{"compound": "AsS2", "space_group": "P21", "method": "rev-vdW-DF2", "theoretical band gap [eV]": 1.04}
{"compound": "ordered Cd0.25Hg0.25Zn0.5Te", "space_group": "Amm2", "system": "Cm configuration, 46% heteroatomic pairs", "method": "DFT-HSE06", "volume [Å³ per atom]": 32.1}
{"compound": "Sn3P2Se6", "space_group": "P-3", "method": "DFT-PBEsol", "formation energy per atom [eV atom⁻¹]": -0.20}
{"compound": "ordered In0.5Al0.5BN2", "space_group": "P3m1", "method": "TASK", "strong-absorption onset (α = 10 μm⁻¹) [eV]": 4.025, "589 nm reflectivity [%]": 15.07, "refractive index n (λ = 589 nm)": 2.263, "imaginary refractive index (589 nm)": 0.104, "refractive index n (λ = 193 nm)": 2.554, "imaginary refractive index (193 nm)": 0.598}
{"compound": "C6H16Cu2N2O12", "space_group": "P-1", "system": "P = 1 GPa", "measured": "C6H16Cu2N2O12 (P-1) at ambient pressure: volume = 9.22 Å³/atom (293 K, diffraction)", "method": "rev-vdW-DF2", "volume [Å³ per atom]": 8.7}
{"compound": "GaAlInPtSc4", "space_group": "R3m", "method": "DFT-PBEsol", "volume [Å³ per atom]": 19.1}
{"compound": "WPb3S4Se4", "space_group": "R3m", "system": "on the lattice of WSn3S4Se4", "method": "DFT-r2SCAN", "589 nm reflectivity [%]": 43.71, "refractive index n (λ = 589 nm)": 2.364, "imaginary refractive index (589 nm)": 2.341, "refractive index n (λ = 193 nm)": 1.743, "imaginary refractive index (193 nm)": 2.462}
{"compound": "ordered Mg0.1Hg0.1Zn0.8Se0.6Te0.4", "space_group": "C2", "method": "DFT-PBEsol", "formation energy per atom [eV atom⁻¹]": -0.55}
{"compound": "BaSb2Nb2O9", "space_group": "I4/mmm", "method": "r²SCAN+D3(BJ)", "remark": "doubtful: two programs disagree under rev-vdW-DF2", "unit cell dimension c [angstrom]": 23.79}
{"compound": "Ir5Fe2Si", "space_group": "Pbam", "method": "MACE-MPA-0 (machine-learned potential)", "remark": "not the ground state", "volume [Å³ per atom]": 13.7}
{"compound": "Cs2CaMnF6", "space_group": "P4/mmm", "method": "PBE+U", "magnetic moment [Bohr magnetons per atom]": 0.00}
{"compound": "CrLiRbO4", "space_group": "P31c", "method": "DFT-HSE06", "theoretical E_g^dir [eV]": 4.571}
{"compound": "Ni4Pt5", "space_group": "C2/m", "method": "DFT-r2SCAN", "D(E) averaged from about 0.2 eV below to about 0.2 eV above E_F [states/eV per atom]": 1.085, "spin polarization ratio near the Fermi energy [%]": -65.30, "max. atomic spin moment m_s [Bohr magnetons]": 0.942}
{"compound": "CuCo2Ti3", "space_group": "P-3m1", "method": "DFT-r2SCAN", "cell length a [angstrom]": 4.263, "unit cell dimension c [angstrom]": 5.240, "theoretical density [g/cm^3]": 6.544, "avg. NN distance r_NN [angstrom]": 2.603}
{"compound": "C2H16Ga9N", "space_group": "P21", "method": "rVV10", "bulk modulus [GPa]": 10}
{"compound": "ZrSe3", "space_group": "P21/m", "system": "+1.6% strain along the [001] axis, no transverse cell relaxation", "method": "GFN1-xTB (tight binding)", "remark": "doubtful: it relaxed to a cell whose proportions differ from the given one's by over 8%", "theoretical E_g^dir [eV]": 0.538}
{"compound": "Zn4Pd5Ta", "space_group": "P4/mmm", "method": "vdW-DF-cx", "theoretical band gap [eV]": 0.00}
{"compound": "GaAuNa2F6", "space_group": "C2/m", "system": "biaxially strained by +0.5% in the (100) plane", "method": "DFT-r2SCAN", "volume [Å³ per atom]": 14.1}
{"compound": "Mn2Co3In", "space_group": "P-3m1", "method": "DFT-PBEsol", "theoretical density [g/cm^3]": 9.140, "avg. NN distance r_NN [angstrom]": 2.420, "cell length a [angstrom]": 4.082, "unit cell dimension c [angstrom]": 10.11, "In-site bond length averaged over the 8 nearest neighbours [angstrom]": 2.548}
{"compound": "NbSn2S6", "space_group": "R-3", "method": "MS-B86bl", "D(E) averaged from about 0.2 eV below to about 0.2 eV above E_F [states/eV per atom]": 0.256}
{"compound": "IrGe", "space_group": "Pnma", "system": "P = 12 GPa", "method": "DFT-PBEsol", "D(E) averaged from about 0.2 eV below to about 0.2 eV above E_F [states/eV per atom]": 0.488}
{"compound": "CaRuSi3", "space_group": "Cmmm", "method": "PBEsol+DMFT", "highest long-lived on-site d-electron moment in the paramagnetic (PM) phase [Bohr magnetons]": 0.095, "largest instantaneous d-shell magnetic moment [Bohr magnetons]": 1.381, "quasiparticle mass enhancement": 1.059}
{"compound": "PbFe5", "space_group": "P4/mmm", "system": "AFM, alternating (110) planes", "method": "vdW-DF", "D(E) averaged from about 0.4 eV below to about 0.4 eV above E_F [states/eV per atom]": 1.341, "max. atomic spin moment m_s [Bohr magnetons]": 2.147}
{"compound": "TiCo4Ir3", "space_group": "I4/mmm", "system": "at 9 GPa", "method": "mBEEF", "remark": "doubtful: it relaxed to a cell whose proportions differ from the given one's by over 8%", "D(E) averaged from about 0.2 eV below to about 0.2 eV above E_F [states/eV per atom]": 0.684, "spin polarization ratio near the Fermi energy [%]": -36.93, "max. atomic spin moment m_s [Bohr magnetons]": 1.913}